{"formula": "CdI2-type HfSe₂", "xc": "GW (G₀W₀@PBE)", "calculated band-gap energy [eV]": 0.85, "experiment": "band gap = 1.13 eV"}
{"formula": "Ti", "sg": "P6/mmm", "xc": "GGA-PBEsol", "a-axis lattice constant [Å]": 4.507, "unit-cell parameter c [Å]": 2.796, "mass density [g/cm^3]": 4.850, "avg. NN distance r_NN [Å]": 2.666, "experiment": "a = 4.625, c = 2.813 Å (ω, hexagonal, 298 K); Ti (α, hcp, P63/mmc): density = 4.507 g/cm³"}
{"formula": "orthorhombic Cr₂GeO₄F₂", "sg": "Pnma", "xc": "vdW-DF-C09", "remark": "not the ground state", "largest atomic spin magnetic moment [Bohr magnetons]": 2.755}
{"formula": "monoclinic LaPb₂TaO₆", "sg": "C2/m", "xc": "HSE06@PBE", "calculated min. direct gap [eV]": 3.158}
{"formula": "InAl3N4", "sg": "P3m1", "case": "-1.5% biaxial strain in the (0001) plane", "xc": "TASK", "calculated min. direct gap [eV]": 2.198}
{"formula": "D03-ordered Fe₃Al", "xc": "WC", "volume [Å³ per atom]": 11.5}
{"formula": "monoclinic CuCrO₂", "sg": "C2/m", "xc": "GGA-PBEsol", "volume [Å³ per atom]": 10.5, "experiment": "CuCrO2 (R-3m): volume = 10.91 Å³/atom (diffraction)"}
{"formula": "LiPO2H2", "sg": "C2/m", "xc": "PBE+D3(BJ)", "harmonic mean of the directional hole effective masses [mₑ]": 3.443}
{"formula": "SnSi5C6", "sg": "P3m1", "case": "+1.5% biaxial strain in the (10-10) plane, other dimensions held", "xc": "r2SCAN meta-GGA", "avg. NN distance r_NN [Å]": 1.919, "shortest Si–neighbor distance in the first coordination shell [Å]": 1.861, "largest Si–ligand distance in the first coordination shell [Å]": 1.949}
{"formula": "rock-salt InN", "sg": "Fm3̄m", "case": "+2.4% equibiaxial strain in (001)", "xc": "GGA-PBEsol", "mass density [g/cm^3]": 8.333, "avg. NN distance r_NN [Å]": 2.274, "shortest In–neighbor distance in the first coordination shell [Å]": 2.274, "largest In–ligand distance in the first coordination shell [Å]": 2.376, "out-of-plane strain ε_⊥ for the (001) orientation [%]": -1.994, "experiment": "unstrained InN (P63mc): density = 6.88 g/cm³"}
{"formula": "CsCl-type BeNi", "xc": "GGA-PBE", "N(E) within ~0.2 eV of E_F [states/eV per atom]": 0.493, "mean Fermi velocity ⟨v_F⟩ [10⁵ m/s]": 4.499, "ħω_p (directional average) [eV]": 6.473, "⟨ρλ⟩ (orientational average) [10⁻¹⁶ Ω m²]": 6.722}
{"formula": "BaAl4", "sg": "I4/mmm", "case": "+4.5% biaxial strain in the (001) plane, other dimensions held", "xc": "SevenNet-l3i5 (machine-learned potential)", "E_strain [meV/atom]": 26.65, "average of the two in-plane principal stresses (tension taken as positive) [GPa]": 3.571}
{"formula": "tetragonal perovskite PbTiO₃", "case": "uniaxially strained by +1.5% along [110]", "xc": "GGA-PBE", "volume [Å³ per atom]": 14.0, "experiment": "unstrained PbTiO3 (P4mm): volume = 12.67 Å³/atom (158 K, diffraction)"}
{"formula": "hexagonal NbC", "sg": "P6̄m2", "xc": "DFT-LDA", "volume [Å³ per atom]": 11.1, "experiment": "NbC (Fm-3m): volume = 11.16 Å³/atom (diffraction)"}
{"formula": "orthorhombic SnSiO₄", "sg": "Cmmm", "case": "+1% biaxial strain parallel to (010), zero out-of-plane strain", "xc": "GGA-PBEsol", "remark": "without LO-TO splitting", "top zone-centre optical mode [1/cm]": 804}
{"formula": "orthorhombic TaWMo₂S₈", "sg": "Pmm2", "case": "uniaxially strained by +3.6% along [100]", "xc": "r2SCAN meta-GGA", "calculated band-gap energy [eV]": 0.00}
{"formula": "monoclinic LaScTaNbO₈", "sg": "P2", "xc": "HSE06 hybrid DFT", "calculated min. direct gap [eV]": 5.218}
{"formula": "In2AlP2As", "sg": "P3m1", "xc": "GGA-PBE", "lowest optical-branch frequency at the BZ center (negative for an imaginary mode) [1/cm]": 51.80}
{"formula": "trigonal Ga₃PAsSb", "sg": "P3m1", "xc": "GGA-PBEsol", "bulk modulus B_0 [GPa]": 65}
{"formula": "rock-salt PbTe", "case": "+2% equibiaxial strain in (001)", "xc": "PBE0", "calculated min. direct gap [eV]": 1.774, "experiment": "unstrained PbTe (rocksalt, Fm-3m): smallest direct gap = 0.32 eV (300 K)"}
{"formula": "tetragonal PdCuAl₄", "sg": "P4/mmm", "xc": "GGA-PBE", "a-axis lattice constant [Å]": 4.195, "unit-cell parameter c [Å]": 5.797, "mass density [g/cm^3]": 4.523, "avg. NN distance r_NN [Å]": 2.536}
{"formula": "hexagonal MnNi", "sg": "P6̄m2", "xc": "r2SCAN meta-GGA", "remark": "not the ground state; doubtful", "lowest optical-branch frequency at the BZ center (negative for an imaginary mode) [1/cm]": 172.2}
{"formula": "cubic RuCoGa₂", "sg": "Fm3̄m", "xc": "DFT-LDA", "bulk modulus B_0 [GPa]": 219}
{"formula": "monoclinic Ge₃SiO₈", "sg": "C2", "case": "+1% equibiaxial strain in (001)", "xc": "r2SCAN meta-GGA", "largest Si–ligand distance in the first coordination shell [Å]": 1.622, "out-of-plane strain ε_⊥ for the (001) orientation [%]": -0.272}
{"formula": "Zr₂VTiSe₈", "case": "2D sheet", "xc": "GGA-PBE", "magnetization M [Bohr magnetons per atom]": 0.09}
{"formula": "TaSnS₂Se₂", "case": "2D sheet, in-plane strain: -1.6%, biaxial", "xc": "SevenNet-l3i5 (machine-learned potential)", "E_strain [meV/atom]": 3.754, "avg. in-plane σ_2D (tension > 0) [N/m]": -0.987}
{"formula": "rhombohedral Li₄Rh₂CdPb", "sg": "R3m", "xc": "MACE-MPA-0 (machine-learned potential)", "volume [Å³ per atom]": 16.3}
{"formula": "monoclinic Ge₄SSe₃", "sg": "Pm", "xc": "DFT-LDA", "ΔH_f [eV atom⁻¹]": -0.26}
{"formula": "monoclinic TaNbN₂", "sg": "C2/m", "xc": "GGA-PBE", "N(E) within ~0.2 eV of E_F [states/eV per atom]": 0.361}
{"formula": "trigonal Al₄Te₂SeS", "sg": "P3m1", "case": "at the lattice parameters of Ga₄Te₂SeS", "xc": "DFT-LDA", "calculated band-gap energy [eV]": 0.55}
{"formula": "orthorhombic CdIn₂Se₄", "sg": "Aem2", "xc": "GGA-PBEsol", "calculated min. direct gap [eV]": 0.636, "experiment": "CdIn2Se4 (α, P-42m): smallest direct gap = 1.64 eV (optical absorption)"}
{"formula": "InAl2GaSe6", "sg": "R3", "xc": "MACE-MPA-0 (machine-learned potential)", "remark": "without LO-TO splitting", "top zone-centre optical mode [1/cm]": 254}